NbVO<sub>4</sub> (niobium vanadium oxide) [I4<sub>1</sub>md]
functional: r2SCAN+U with independent particles and r2SCAN+U's gap, at long wavelengths
IPA birefringence Δn(0) in the static limit: 0.022
index of refraction n(λ → ∞) at the independent-particle level: 2.65

Tl<sub>5</sub>Fe<sub>8</sub>Te<sub>10</sub> (thallium iron telluride) [I4/m]
functional: r2SCAN meta-GGA
largest local moment: 3.19 μ_B
spontaneous magnetization: 0.00 T
unsigned degree of spin polarisation at E<sub>F</sub>: 0.00 %
energy gain of the FM state over the most stable alternative spin configuration: -145 meV per magnetic atom

Dy2O2S [P-3m1]
functional: r2SCAN meta-GGA
formation energy per atom: -3.56 eV/atom
experimental value: formation enthalpy -1762 kJ/mol, or -3.653 eV/atom (powder, average of compiled experimental values)

CH<sub>2</sub>B<sub>3</sub>N<sub>3</sub> [Pmm2]
functional: HSE06 hybrid DFT
calculated smallest direct gap: 5.86 eV

Zn<sub>2</sub>SnSiN<sub>4</sub> [Pmn2<sub>1</sub>]
functional: r2SCAN meta-GGA
magnetic moment per atom: 0.00 μ_B/atom

Rb<sub>2</sub>FeTiO<sub>4</sub> (rubidium iron titanium oxide) [I-4]
functional: r2SCAN+U
formation energy per atom: -2.32 eV/atom

Sr3MoO6 [P21/c]
functional: r2SCAN meta-GGA
volume per atom: 14.5 Å³ per atom

rock-salt ZrN
functional: r2SCAN meta-GGA
formation energy per atom: -1.94 eV/atom
experimental value: formation enthalpy -87 kcal/mol (298 K)